Formula & Symmetry & System & Functional & Result & experiment \\
\hline
AgGa11O12F12 & C2 & - & HSE06 & calculated band gap 2.43 eV & - \\
cobalt silicide Co3Si & P6_3/mmc & - & r2SCAN & maximum local magnetic moment 1.43 Bohr magnetons; μ_0M_s 1.09 T; modulus of the electron spin polarization P(EF) 28 %; energy gain of the FM state over the most stable alternative spin configuration 15 meV per magnetic atom & - \\
cobalt aluminum telluride Co2Al3Te8 & P-3m1 & - & r²SCAN+rVV10 & volume 27.7 Å³ per atom & - \\
cadmium gallium bromide CdGaBr3 & Pnma & - & r²SCAN+rVV10 & volume 28.7 Å³ per atom & - \\
Ta-Fe-Os-Al compound Ta2FeOsAl2 & P2_1/m & - & r²SCAN, from the Fermi surface & ⟨ħω_p⟩ 3.07 eV & - \\
BeGeAs2 & Pca2_1 & - & r2SCAN & ρ 4.86 g cm⁻³; decomposition energy ΔEd (compound minus competing phases) 6 meV per atom; cohesive energy 3.59 eV atom⁻¹ & - \\
BiSb3O6 & Pnma & - & HSE06 & calculated smallest direct band-gap energy Eg,dir 3.91 eV & - \\
barium lead zinc oxide Ba2Pb2ZnO7 & P-42_1m & - & r2SCAN & net spin moment 0.00 Bohr magnetons per atom & - \\
chromium niobium oxide CrNb2O3 & P4/mmm & - & r2SCAN & bulk modulus B 241 GPa & - \\
lanthanum aluminum oxide La3AlO6 & Cmc2_1 & - & HSE06 & calculated smallest direct band-gap energy Eg,dir 5.89 eV; ρ 5.79 g cm⁻³; decomposition energy ΔEd (compound minus competing phases) 20 meV per atom & - \\
BaBr2F8 & I-4 & - & r2SCAN & modulus of rigidity 6 GPa; E-modulus 17 GPa & - \\
Ac3AlSe6 & Cmc21 & - & r2SCAN & ρ 6.08 g cm⁻³; decomposition energy ΔEd (compound minus competing phases) 10 meV per atom; cohesive energy 4.99 eV atom⁻¹ & - \\
Sc-Ir compound Sc5Ir3 & P6_3/mcm & (0001) facet & r2SCAN & adsorption energy of the undissociated CH4 molecule with the r²SCAN meta-GGA -0.25 eV & - \\
SnGe3S6 & P21 & - & r2SCAN & modulus of rigidity 10 GPa; E-modulus 23 GPa & - \\
scandium indium oxide ScInO3 & R3c & - & HSE06 & calculated smallest direct band-gap energy Eg,dir 4.44 eV & - \\
tantalum molybdenum oxide Ta12MoO33 & C2 & - & r²SCAN, at 0 K, by one route & spontaneous polarization 14.5 μC/cm² & - \\
CaAgSF & Pcca & - & r²SCAN+rVV10 & ρ 4.87 g cm⁻³ & - \\
manganese aluminum boride Mn3AlB4 & Pmmm & - & r2SCAN & ρ 5.47 g cm⁻³; decomposition energy ΔEd (compound minus competing phases) -9 meV per atom; cohesive energy 5.14 eV atom⁻¹; DOS at EF 0.31 per eV per atom & - \\
Ti-V-W-Ag compound Ti4V20W11Ag5 & P4/mmm & (001) facet & PBEsol & surface energy 1.06 J m-2 & - \\
α-SrMnO3 & P6_3/mmc & - & r2SCAN & volume 11.6 Å³ per atom & volume = 11.64 Å³/atom (diffraction) \\
lithium lutetium nitride Li6LuN3 & R-3m & - & HSE06 & net spin moment 0.00 Bohr magnetons per atom & - \\
GeWO4 & Pnna & - & r2SCAN & ρ 6.75 g cm⁻³; decomposition energy ΔEd (compound minus competing phases) 77 meV per atom; cohesive energy 5.80 eV atom⁻¹ & - \\
Zn2NCl & Pna21 & - & r²SCAN+rVV10 & volume 16.4 Å³ per atom & - \\
BeAl2SiO6 & Pmna & - & r2SCAN & net spin moment 0.00 Bohr magnetons per atom & - \\